Simulation summary

* orthorhombic beryllium chromite [Pnma], 300 K: r2SCAN+U cubic forces at classical thermal displacements percent of harmonic 13, four phonon percent of heat carrying phonons scattering 2, tunnelling percent of conductivity 1
* GaTaO4 [C2/m], at 600 K: r²SCAN lattice thermal conductivity (a) 3.1 W/(m K), lattice thermal conductivity (b) 4.2 W/(m K), lattice thermal conductivity (c) 3.6 W/(m K)
* hexagonal BaP [P-62m]: r2SCAN+rVV10 and r2SCAN strongest Raman line 73 cm-1, strongest Raman line percent of area 32, strongest Raman line efficiency 2600 ×10⁻⁹ per cm per sr, total Raman efficiency 8000 ×10⁻⁹ per cm per sr, mean electronic permittivity 7.14
* tetragonal strontium gallium tantalate [I4/m], CB electrons: r2SCAN+SOC highest power factor over relaxation time (with a coefficient of at least 100 microvolt per K, 300 K) 11 ×10¹⁰ W/(m K² s)
* hexagonal tungsten diselenide [P6_3mc]: r2SCAN+rVV10 volume 20.9 Å³/atom [measured: WSe2 (P63/mmc): volume 20.15 Å³/atom (diffraction)]
* cubic PtSnTe [P2_13]: r²SCAN elastic constant (C11) 206 GPa, elastic constant (C12) 57.4 GPa, elastic constant (C44) 53.2 GPa
* HgGeSe [C2/m], holes: r2SCAN+SOC (remark: The undoped crystal's own electrons and holes change the coefficient by 10 μV/K or more up to 10²⁰ per cm³ at 300 K, up to 10²⁰ at 600 K and up to 10²⁰ at 900 K, and the second set's often at heavier doping and lower temperature too. Those values, of which some even have their sign reversed, hang on the overlap, and on giving electrons and holes the same relaxation time. r2SCAN can close a real gap. HSE06 gives these bands no gap) Seebeck coefficient at 900 K (doping 1e+18 per cm³) -40 μV/K, Seebeck coefficient at 900 K (doping 1e+19 per cm³) -39 μV/K, Seebeck coefficient at 900 K (doping 1e+20 per cm³) -34 μV/K, Seebeck coefficient at 900 K (doping 1e+21 per cm³) 26 μV/K
* orthorhombic aluminum monoxycarbide [Pna2_1]: r²SCAN mean on site force constant (Al) 287 N/m, mean on site force constant (C) 375 N/m, mean on site force constant (O) 195 N/m
* monoclinic LiYO2, 600 K: r²SCAN lattice thermal conductivity 3.6 W/(m K), isotopically pure lattice thermal conductivity 3.6 W/(m K), lattice thermal conductivity in 100 nm grains 3.0 W/(m K), lattice thermal diffusivity 1.2 mm²/s, isochoric heat capacity 2.99 MJ/(m³ K), heat capacity weighted anharmonic linewidth percent of frequency 5.0
* orthorhombic Li2PdO2 [Immm], free holes: HSE06+SOC Seebeck coefficient at 900 K (doping 1e+18 per cm³) 857 μV/K, Seebeck coefficient at 900 K (doping 1e+19 per cm³) 659 μV/K, Seebeck coefficient at 900 K (doping 1e+20 per cm³) 461 μV/K, Seebeck coefficient at 900 K (doping 1e+21 per cm³) 265 μV/K
* ceria (CeO2) [Fm-3m]: r²SCAN rms displacement along one axis at 0 K (Ce) 0.030 Å, rms displacement along one axis at 0 K (O) 0.057 Å
* Ag2Ga2TeSe3 [C2], at 300 K: r2SCAN+rVV10 median free path (heat carriers) 4.4 nm, median speed (heat carriers) 1.3 km/s, median lifetime (heat carriers) 3.8 ps